First-principles data

## IrRuSi4 (space group R-3m, rhombohedral)
WC results
DOS within ~0.2 eV of EF: 0.552 states/eV per atom

## AuLa (space group Cmcm, orthorhombic), sheared by +6.75% between the [100] and [001] axes
r²SCAN results
DOS within ~0.2 eV of EF: 0.678 states/eV per atom
mean Fermi velocity ⟨vF⟩: 4.792 10⁵ m/s
elastic strain energy: 10.53 meV atom⁻¹
τ_shear: 1.918 GPa

## SrZrPd4Ga4 (space group P4mm), -4.5% biaxial strain in the (001) plane
r²SCAN results
DOS within ~0.2 eV of EF: 0.603 states/eV per atom

## CdSnTe2 (space group P-6m2, hexagonal)
revPBE results
DOS within ~0.2 eV of EF: 0.169 states/eV per atom

## Cu
rVV10 results
DOS within ~0.2 eV of EF: 0.306 states/eV per atom
mean Fermi velocity ⟨vF⟩: 10.89 10⁵ m/s
polycrystalline shear modulus in the Voigt-Reuss-Hill approximation: 48.18 GPa
aggregate Young's modulus Y (VRH): 129.3 GPa
elastic modulus C11: 170.0 GPa
elastic modulus C12: 120.3 GPa
lab value: shear modulus = 48 GPa (fcc), Young's modulus = 130 GPa (fcc, 298 K), C11 = 168.3 GPa (fcc), C12 = 121.6 GPa (fcc, 300 K, resonant ultrasound spectroscopy)

## ordered Hf0.75Ti0.25N (space group I4/mmm, tetragonal), biaxially strained by +2.4% in the (001) plane
PBE results
DOS within ~0.2 eV of EF: 0.375 states/eV per atom
average in-plane stress (tensile positive): 13.20 GPa

## ordered W0.8Mo0.2N (space group Amm2, orthorhombic), [010] axis strained uniaxially by +2%
PBEsol results
DOS within ~0.2 eV of EF: 0.533 states/eV per atom

## Cu2ErY (space group Fm-3m, cubic)
r²SCAN results
DOS within ~0.2 eV of EF: 0.856 states/eV per atom
mean Fermi velocity ⟨vF⟩: 3.444 10⁵ m/s
near-EF spin polarization: -38.02 %
polycrystalline shear modulus in the Voigt-Reuss-Hill approximation: 37.47 GPa
aggregate Young's modulus Y (VRH): 96.22 GPa
elastic modulus C11: 121.5 GPa

## PdCo2MnNi4 (space group P-4m2)
r²SCAN results
DOS within ~0.2 eV of EF: 0.807 states/eV per atom
near-EF spin polarization: -64.96 %
maximum site-projected spin moment: 3.517 μB

## RhZr (space group Pm-3m, cubic)
r²SCAN results
DOS within ~0.2 eV of EF: 0.878 states/eV per atom
mean Fermi velocity ⟨vF⟩: 5.711 10⁵ m/s

## Ni3Sb (space group Pmmn, orthorhombic)
SCAN results
DOS within ~0.2 eV of EF: 0.691 states/eV per atom

## BInNSb (space group P3m1, trigonal), (0001) in-plane biaxial strain of +2.4%, no out-of-plane cell relaxation
LDA results
DOS within ~0.2 eV of EF: 0.134 states/eV per atom
elastic strain energy: 13.68 meV atom⁻¹
average in-plane stress (tensile positive): 5.503 GPa

## CV4 (space group Pm-3m, cubic)
r²SCAN results
DOS within ~0.2 eV of EF: 1.180 states/eV per atom

## B2Ru (space group Pmmn, orthorhombic), [100] axis strained uniaxially by -1.6%
LDA results
DOS within ~0.2 eV of EF: 0.201 states/eV per atom

## FeNbSe4 (space group P-6m2, hexagonal), [11-20] axis strained uniaxially by +1.5%
LDA results
DOS within ~0.2 eV of EF: 0.726 states/eV per atom
near-EF spin polarization: -15.46 %
maximum site-projected spin moment: 1.539 μB

## hexagonal B2Hf
PW91 results
DOS within ~0.2 eV of EF: 0.102 states/eV per atom

## hcp Cd (space group P63/mmc)
PW91 results
DOS within ~0.2 eV of EF: 0.241 states/eV per atom
mean Fermi velocity ⟨vF⟩: 13.55 10⁵ m/s

## NiPdPt2Si4 (space group Pm, monoclinic), sheared by +4.5% between the [001] and [100] axes
r2SCAN+rVV10 results
DOS within ~0.2 eV of EF: 0.261 states/eV per atom

## Al2NP (space group P-4m2)
PBEsol results
DOS within ~0.2 eV of EF: 0.101 states/eV per atom
polycrystalline shear modulus in the Voigt-Reuss-Hill approximation: 58.66 GPa
aggregate Young's modulus Y (VRH): 152.1 GPa
elastic modulus C11: 195.3 GPa
elastic modulus C12: 80.47 GPa
elastic modulus C13: 102.8 GPa

## Ag2CdO4Ti (space group P-3m1, trigonal)
revPBE results
DOS within ~0.2 eV of EF: 0.850 states/eV per atom

## CuGeO2 (space group Cmc21)
rev-vdW-DF2 results
DOS within ~0.2 eV of EF: 0.306 states/eV per atom

## A15 Nb3Pb
PBE results
remark: doubtful: the average over energy may be far from the value at the Fermi level itself, and can even change the other way
DOS within ~0.2 eV of EF: 1.402 states/eV per atom

## Mo2NbW2 (space group Cm, monoclinic), biaxially strained by +1.2% in the (001) plane
PBE results
DOS within ~0.2 eV of EF: 0.473 states/eV per atom
elastic strain energy: 5.542 meV atom⁻¹
average in-plane stress (tensile positive): 4.809 GPa

## rhombohedral Sb (space group R-3m)
PBEsol results
remark: doubtful: the average over energy may be far from the value at the Fermi level itself, and can even change the other way
DOS within ~0.2 eV of EF: 0.073 states/eV per atom